AuSb$_4$ (P2$_1$/c, no. 14) | r2SCAN+rVV10 | bulk resistivity times mean free path along the axis where the product is largest 26.5 ×10⁻¹⁶ Ω m²
HfMnFe (Imma, no. 74) | r²SCAN | logarithmic volume derivative of the magnetic moment 1.91 | bulk modulus −V(∂P/∂V) 126 GPa
ZnInGaTeSe$_3$ (P1, no. 1) | r2SCAN+rVV10 | energy separation ΔE to the next valence band 0.10 eV
BiCuO3 (Pnma) | GW (G₀W₀@r2SCAN) | calculated bandgap 1.44 eV
Ti4AlSn (C2/m) | r²SCAN | average Bader volume of Ti 14.5 Å3 | average Bader volume of Al 21.0 Å3 | average Bader volume of Sn 25.6 Å3
SrB2O4 (Cc) | r²SCAN | hole eff. mass (3° from c) 3.5 mₑ | hole effective mass at 3 degrees from the direction perpendicular to the bc plane 17 mₑ | hole effective mass along b 31 mₑ
Ca4RhPd3 (P4/mmm) | r²SCAN | per-atom electron population of the occupied Rh(4d) states 9.0 | band center ε_4d − E$_F$ of occupied Rh states -1.52 eV | per-atom electron population of the occupied Pd(4d) states 9.7 | band center ε_4d − E$_F$ of occupied Pd states -2.69 eV
Cd$_4$BeTe$_5$ (I-4, no. 82) | r2SCAN + spin-orbit coupling | bandgap (r2SCAN, SOC included) 1.37 eV
MnPdAsO$_6$ (C2/c, no. 15) | r2SCAN+U | per-atom electron population of the occupied As(4p) states 1.1 | As 4p-band center vs. VBM (occupied states) -6.31 eV | per-atom electron population of the occupied O(2p) states 4.9 | O 2p-band center vs. VBM (occupied states) -3.60 eV
Fr$_2$PuO$_2$Br$_4$ (P2$_1$/c, no. 14) | r2SCAN+U | saturation magnetic polarisation J$_s$ 0.072 T
RbYbO$_2$ (R-3m, no. 166) | r²SCAN | mean Bader charge on rubidium atoms 0.81 e | mean Bader charge on ytterbium atoms 2.08 e | mean Bader charge on oxygen atoms -1.44 e
BaMgTe$_2$ (Pnma, no. 62) | r2SCAN+rVV10 | V$_{zz}$(Ba) 3.44 ×10²¹ V/m² | barium electric field gradient (EFG) asymmetry parameter 0.88 | Ba NQCC (absolute value) 19.6 MHz | highest nuclear quadrupole resonance frequency of barium 11.0 MHz | V$_{zz}$(Mg) 1.09 ×10²¹ V/m² | magnesium electric field gradient (EFG) asymmetry parameter 0.81
HfRhSi (Pnma, no. 62) | r²SCAN | G 108 GPa | modulus of elasticity in tension 275 GPa | Poisson's ratio (μ) 0.27 | ρ 11 g/cm³ | bulk modulus −V(∂P/∂V) 203 GPa | universal anisotropic index 0.19
Mg2Co3P (R-3m) | r²SCAN | mean Bader charge on magnesium atoms 1.59 e | mean Bader charge on cobalt atoms -0.71 e | mean Bader charge on phosphorus atoms -1.06 e
Tb$_2$Al$_3$Si$_2$ (C2/m, no. 12) | r²SCAN | volume 19.1 Å³ per atom; vs expt.: volume = 18.96 Å³/atom (diffraction)
CaFeO$_2$I (C2/m, no. 12) | r2SCAN+U | electron effective mass 25.00 mₑ
PbCdInCl$_5$ (C2/c, no. 15) | r2SCAN+rVV10 | In 5s-band center vs. VBM (occupied states) -1.65 eV | per-atom electron population of the occupied In(5p) states 0.7 | per-atom electron population of the occupied Cl(3p) states 5.5 | Cl 3p-band center vs. VBM (occupied states) -2.34 eV
C8H28Cl8N4O2Sn (P-1) | HSE06 | calculated lowest direct bandgap 4.57 eV | calculated E$_g$^SOC 4.52 eV | calculated minimum direct band gap with spin-orbit coupling 4.56 eV
C$_{13}$H$_{14}$Br$_2$Ti (C2/c, no. 15) | HSE06 | calculated bandgap 2.76 eV
Er(ClO4)3 (P63/m) | r²SCAN | volume 12.8 Å³ per atom; vs expt.: volume = 12.81 Å³/atom (diffraction)
ZrTi3Ni12 (P4/mmm) | r²SCAN | absorption cross section per particle volume (C$_{abs}$/V) for a small sphere immersed in water, 400 to 700 nm 7.2 μm²/μm³ | absorption cross section per particle volume (C$_{abs}$/V) for a small sphere immersed in water, 700 to 1350 nm 1.6 μm²/μm³
Sc$_4$PtGe$_3$ (Pmm2, no. 25) | r²SCAN | calculated bandgap 0.00 eV
PbGaO(BO$_3$) (Pnma, no. 62) | r²SCAN | electron effective mass 0.86 mₑ
Mg$_4$Pt$_{15}$Zn (P4/mmm, no. 123) | r²SCAN | formation energy from the elements -0.57 eV per atom
Bi$_3$CuO$_6$ (P2$_1$, no. 4) | r2SCAN+U | per-atom electron population of the occupied Bi(6s) states 1.7 | Bi 6s-band center vs. VBM (occupied states) -8.86 eV | per-atom electron population of the occupied Bi(6p) states 1.3 | Bi 6p-band center vs. VBM (occupied states) -4.36 eV | per-atom electron population of the occupied Cu(3d) states 9.3 | Cu 3d-band center vs. VBM (occupied states) -4.21 eV
Sc$_2$Fe$_3$Pt (P6$_3$/mmc, no. 194) | r²SCAN | absorption cross section per particle volume (C$_{abs}$/V) for a small sphere immersed in water, 400 to 700 nm 16 μm²/μm³ | absorption cross section per particle volume (C$_{abs}$/V) for a small sphere immersed in water, 700 to 1350 nm 4.3 μm²/μm³
Sc$_5$AgIn$_6$ (Immm, no. 71) | r²SCAN | minimum Sc–In interatomic distance 3.06 Å | minimum Ag–In interatomic distance 3.10 Å
SrCrF4 (I4/mcm) | r2SCAN+U | mean Bader charge on strontium atoms 1.73 e | mean Bader charge on chromium atoms 1.57 e | mean Bader charge on fluorine atoms -0.83 e
Ti$_3$AuC (P2$_1$/m, no. 11) | r²SCAN | minimum Ti–C interatomic distance 2.08 Å | minimum Ti–Au interatomic distance 2.75 Å
Cs2Sc2ZrTe6 (C2/m) | HSE06 | calculated lowest direct bandgap 1.53 eV | calculated E$_g$^SOC 0.69 eV | calculated minimum direct band gap with spin-orbit coupling 1.19 eV
Rb$_3$NiO$_3$ (C2/m, no. 12) | r2SCAN+U | separation of the two highest valence bands in the VBM spin channel 0.13 eV
HfZr$_9$In$_2$ (P4/mmm, no. 123) | r²SCAN | spectral extent of optical hyperbolicity 0.00 eV | average interband dielectric loss factor ε″ over the 800–2500 nm band 56